DFT results

| Crystal | Symmetry | Case | experiment | Theory | Remark | Result |
|---|---|---|---|---|---|---|
| orthorhombic ZnGeN2 | Pna21, orthorhombic | +3% strain along the [010] axis, no transverse cell relaxation | - | DFT-PBE | - | hole mass (harmonic mean over directions) 0.417 m_e; energy relative to the unstrained cell 8.870 meV/atom; uniaxial stress, positive in tension 8.054 GPa |
| CdI2-type HfSe2 | - | -0.8% biaxial strain parallel to (0001) | - | PBE+D3(BJ) | - | lowest optical phonon at the zone centre (negative if imaginary) 93.50 cm⁻¹ |
| LaH2F | P6/mmm, hexagonal | under uniaxial strain of -3% in the [11-20] direction | - | WC | - | volume 16.8 Å³/atom |
| 2H-Si0.5Ge0.5 | - | under uniaxial strain of +1.2% in the [11-20] direction | - | DFT-r2SCAN | - | energy relative to the unstrained cell 1.517 meV/atom; uniaxial stress, positive in tension 1.925 GPa |
| Pb3Nb2SnO9 | Pm, monoclinic | - | - | DFT-r2SCAN | doubtful | hole mass (harmonic mean over directions) 1.639 m_e |
| MnCoB8 | P2/m, monoclinic | - | - | DFT-PBE | - | shortest distance from Mn to its first shell of neighbours 2.011 Å; longest distance from Mn to its first shell of neighbours 2.266 Å |
| BaSr2O3 | P-3m1 | -2% uniaxial strain along [0001] | - | rigid-ion Morse (force field) | without LO-TO splitting | highest zone-center phonon 454 cm-1 |
| KFe2As2 | I4/mmm, tetragonal | under uniaxial strain of -4.5% in the [110] direction | - | DFT-PBE | - | magnetic moment 0.36 μB/atom |
| rhombohedral BaTiO3 | - | - | - | DFT-PBE | doubtful | hole mass (harmonic mean over directions) 1.610 m_e |
| Fe5Co3 | Im-3m | +1.5% biaxial strain in the (111) plane | - | DFT-PBEsol | - | lattice constant a 5.645 Å; density 8.425 g/cm³; mean distance to the nearest neighbour 2.406 Å; shortest distance from Fe to its first shell of neighbours 2.406 Å; longest distance from Fe to its first shell of neighbours 2.457 Å; strain normal to the (111) plane -0.855 % |
| CaTiO3 | P4mm, tetragonal | - | CaTiO3 (Pnma): volume 11.17 Å³/atom (298 K, diffraction) | DFT-PBEsol | - | volume 11.6 Å³/atom |
| Nb | - | - | longitudinal speed of sound 5.1 km/s (298 K), transverse speed of sound 2.11 km/s (ultrasonic), Debye temperature 275 K (bcc, 298 K) | GFN1-xTB (tight binding) | - | longitudinal speed of sound in a polycrystal 4.265 km/s; transverse speed of sound in a polycrystal 2.109 km/s; elastic Debye temperature 263.7 K |
| AlB4N4As | Cm | - | - | GFN1-xTB (tight binding) | - | density of states within about 0.2 eV of the Fermi level 0.133 states/eV per atom; shear modulus (Hill average) 29.48 GPa; Young's modulus (Hill average) 71.98 GPa; Poisson's ratio (Hill average) 0.221; longitudinal speed of sound in a polycrystal 5.536 km/s; transverse speed of sound in a polycrystal 3.314 km/s |
| Pb2CuTeO6 | I4/m, tetragonal | +1% biaxial strain parallel to (001) | - | DFT-r2SCAN | - | lattice constant a 5.464 Å; lattice constant c 8.721 Å; density 8.949 g/cm³; mean distance to the nearest neighbour 2.091 Å; shortest distance from O to its first shell of neighbours 1.925 Å; longest distance from O to its first shell of neighbours 1.990 Å |
| CdCoO2 | R3m, rhombohedral | - | - | DFT-PBE | not the ground state | volume 14.2 Å³/atom |
| GeSn7 | P-43m | -0.8% uniaxial strain along [110] | - | optB88-vdW | - | volume 34.8 Å³/atom |
| NiAs-type TiTe | P63/mmc, hexagonal | - | - | WC | doubtful | mean Fermi velocity 2.050 10⁵ m/s |
| AgAuO | Cmme, orthorhombic | +2.4% strain along the [100] axis, no transverse cell relaxation | - | DFT-PBEsol | - | calculated smallest direct gap 0.576 eV |
| Pt2ZnSe3 | P-3m1, trigonal | - | - | PET-OMat-S (machine-learned potential) | without LO-TO splitting | highest zone-center phonon 234 cm-1 |
| L12 YPd3 | Pm-3m, cubic | - | - | PET-OMat-S (machine-learned potential) | - | bulk modulus 120 GPa |
| Sr2AlTaO6 | P4/mmm, tetragonal | +1.5% (001) biaxial strain, out-of-plane dimension fixed | - | DFT-r2SCAN | - | calculated band gap 1.44 eV |
| RhCo2 | C2/m, monoclinic | -3% strain along the [010] axis, no transverse cell relaxation | - | DFT-PBEsol | doubtful | energy relative to the unstrained cell 15.78 meV/atom |
| GaAlPAs | Pmm2, orthorhombic | - | - | DFT-PBEsol | - | static dielectric constant 12.6 |
| β-Ag2Te | P21/c, monoclinic | - | volume 22.56 Å³/atom (297 K, diffraction) | SevenNet-0 (machine-learned potential) | - | volume 23.5 Å³/atom |